Simulation summary

Calculations on AlIn2GaN4 in P-42m with LDA yield a bulk modulus of 170 GPa. Calculations on Be6TeS5 in Cm, no. 8 with PET-MAD-S 1.6 (machine-learned potential) yield a bulk modulus of 91 GPa. Calculations on CdBiS2I in C2/m with MACE-MPA-0 (machine-learned potential) yield a bulk modulus of 26 GPa. With MACE-MPA-0 (machine-learned potential), we obtain for Ti2GeO6 in C2, no. 5 a bulk modulus of 19 GPa. Calculations on Cd6Te5Se in Cm with Stillinger-Weber (force field) yield a bulk modulus of 44 GPa. Calculations on Zn2SnGeS6 in R3 with PET-MAD-S 1.6+D3(BJ) (machine-learned potential) yield a bulk modulus of 91 GPa. With PET-OMat-S+D3(BJ) (machine-learned potential), we obtain for Ga4AlP2As3 in R3m a bulk modulus of 73 GPa. With rev-vdW-DF2, we obtain for WMoS2Se2 in Pm, no. 6 a bulk modulus of 53 GPa. With GGA-PBE, we obtain for In3Ga2P2As3 in R3m a bulk modulus of 56 GPa. Calculations on RuCoNi2PtAl5 in Amm2, no. 38 with PET-OMat-S (machine-learned potential) yield a bulk modulus of 172 GPa. Calculations on In6Se5S in Cm, no. 8 with PET-OMat-S+D3(BJ) (machine-learned potential) yield a bulk modulus of 28 GPa. With PET-OMat-S+D3(BJ) (machine-learned potential), we obtain for MgCdI4 in C2/m a bulk modulus of 19 GPa. Calculations on Mg2TiSnO6 in R3 with rigid-ion Morse (force field) yield a bulk modulus of 156 GPa. With PET-OMAD-S+D3(BJ) (machine-learned potential), we obtain for Sc4SbAs3Se8Te4 in R3m, no. 160 a bulk modulus of 56 GPa. With GGA-PBE, we obtain for Cd2Zn3Se2Te3 in R3m a bulk modulus of 43 GPa. Calculations on MgTiO3 in C2/m, no. 12 with GGA-PBE yield a bulk modulus of 114 GPa. In experiments on MgTiO3 (R-3), the bulk modulus is 161 GPa (single crystal, high-pressure single-crystal X-ray diffraction). With MACE-MPA-0 (machine-learned potential), we obtain for GaB5Sb5As in Cm, no. 8 a bulk modulus of 99 GPa. With SevenNet-0 (machine-learned potential), we obtain for LaLuO3 in Imma a bulk modulus of 134 GPa. Calculations on Zn5S2Se2Te in Imm2, no. 44 with Stillinger-Weber (force field) yield a bulk modulus of 82 GPa. Calculations on Hf4TaVNb2N8 in Fmm2, no. 42 with MACE-MPA-0 (machine-learned potential) yield a bulk modulus of 281 GPa. Calculations on Y2ScAlN4 in R3m with PET-OMAD-S (machine-learned potential) yield a bulk modulus of 185 GPa. Calculations on TiNiGeSi in Pmn2_1, no. 31 with MACE-MPA-0 (machine-learned potential) yield a bulk modulus of 151 GPa. Calculations on Cd2Zn5O7 in R3m with GGA-PBE yield a bulk modulus of 114 GPa. Calculations on PtNi5 in C2/m, no. 12 with MEAM (force field) yield a bulk modulus of 201 GPa.